Computed values

With PET-OMat-S (machine-learned potential), we obtain for AgAuBi2Sr2 (P-6m2, no. 187) a volume per atom of 30.8 A^3/atom. Calculations on TiHfS2Se2 (P3m1) with rev-vdW-DF2 yield a volume per atom of 22.1 A^3/atom. With SevenNet-0 (machine-learned potential), we obtain for Ir2NiPtSi4 (Pm, no. 6) (-1.2% biaxial strain in the (100) plane) a volume per atom of 13.9 A^3/atom. With LDA+U, we obtain for C2K2O6Sr (R-3m, no. 166) a volume per atom of 14.0 A^3/atom. Calculations on SnGe3 (P-4m2) (+1% biaxial strain in the (100) plane) with PET-OMAD-S (machine-learned potential) yield a volume per atom of 26.0 A^3/atom. Calculations on MnS2 (manganese disulfide) (Pnma, no. 62) (-0.8% biaxial strain in the (001) plane) with PET-OMat-S (machine-learned potential) (remark: doubtful: it relaxed to a cell whose proportions differ from the given one's by over 8%) yield a volume per atom of 17.3 A^3/atom. Experiment gives unstrained MnS2 (Pa-3) a volume of 18.76 Å³/atom (diffraction). With DFT (PBE), we obtain for InLiO (P4/mmm, no. 123) a volume per atom of 13.8 A^3/atom. With MACE-MPA-0+D3(BJ) (machine-learned potential), we obtain for tetragonal zirconia (at 2 GPa) a volume per atom of 11.4 A^3/atom. As measured, ZrO2 (P42/nmc) at ambient pressure has a volume of 11.13 Å³/atom (diffraction). With PET-OMat-S (machine-learned potential), we obtain for zinc-blende HfC (F-43m) a volume per atom of 16.0 A^3/atom. With DFT-LDA, we obtain for MgBi2TiO6 (R-3) a volume per atom of 11.9 A^3/atom. Calculations on AgLiO6Ta2 (Cmmm, no. 65) with CHGNet 0.3.0 (machine-learned potential) yield a volume per atom of 12.2 A^3/atom. Calculations on Li2NbO6Sb (R-3, no. 148) (-0.75% uniaxial strain along [0001]) with DFT (PBEsol) yield a volume per atom of 10.5 A^3/atom. With DFT (PBEsol), we obtain for CaSi2 (I41/amd) a volume per atom of 20.0 A^3/atom. In experiments on CaSi2 (P-3m1), the volume is 22.25 Å³/atom (diffraction). With MACE-MPA-0 (machine-learned potential), we obtain for C40 VSi2 (P6422) a volume per atom of 12.6 A^3/atom. In the lab, it shows a volume of 12.82 Å³/atom (diffraction). Calculations on zinc-blende InSb (F-43m) (+1.6% uniaxial strain along [111]) with DFT (PBEsol) yield a volume per atom of 35.0 A^3/atom. When unstrained InSb (F-43m) is measured, the volume is 33.85 Å³/atom (diffraction). With PET-OMat-S (machine-learned potential), we obtain for VCo2Pb (Fm-3m) a volume per atom of 14.4 A^3/atom.